First-principles data

Ti₅Mo₅Ge₃Si₃ (Cm, No. 8), neutral Ti-on-Mo antisite defect (Ti_Mo) (4-fold site), 32-atom simulation cell
functional: PBEsol
density of states N(E) averaged over approximately EF ± 0.4 eV: 0.529 states/eV per atom

Y₆As₃TeS₂ (C2/m, No. 12), neutral S-site vacancy (V_S), 36-atom simulation cell
functional: PBEsol
remark: doubtful: it relaxed to a cell whose proportions differ from the given one's by over 8%
density of states N(E) averaged over approximately EF ± 0.4 eV: 0.344 states/eV per atom

Ta6FeIr (Pm-3)
functional: r2SCAN
density of states N(E) averaged over approximately EF ± 0.4 eV: 0.558 states/eV per atom
Hill-averaged shear modulus GH: 119.5 GPa
VRH Young's modulus: 308.2 GPa
C11: 485.7 GPa
C12: 123.1 GPa
C44: 89.87 GPa

L10 AuCu (P4/mmm, No. 123), Be incorporated on the Cu sublattice (Be_Cu), sublattice concentration 1/16
functional: vdW-DF3-opt1
density of states N(E) averaged over approximately EF ± 0.4 eV: 0.295 states/eV per atom

CrSnO₂ (R-3m, No. 166), neutral O-site vacancy (V_O), 28-atom simulation cell
functional: optB88-vdW+U
density of states N(E) averaged over approximately EF ± 0.4 eV: 0.155 states/eV per atom
degree of spin polarisation around EF: 7.31 %
M_tot per cell: 20.98 μ_B
largest local magnetic moment (spin contribution): 3.077 μ_B

L12 Ni3Fe (Pm-3m)
functional: AM05
density of states N(E) averaged over approximately EF ± 0.4 eV: 0.914 states/eV per atom
degree of spin polarisation around EF: -61.04 %
largest local magnetic moment (spin contribution): 2.854 μ_B
lab value: ordered moment 2.75 μB (for Fe, neutron diffraction)

Co₅Cu₂Al₇ (P4/mmm, No. 123), Zn incorporated on the Al sublattice (Zn_Al) (site 1 of 4), with 14.3% zinc
functional: AM05
density of states N(E) averaged over approximately EF ± 0.4 eV: 0.432 states/eV per atom

Y₃Ir₇B₂ (C2/m, No. 12)
functional: PBEsol
density of states N(E) averaged over approximately EF ± 0.4 eV: 0.730 states/eV per atom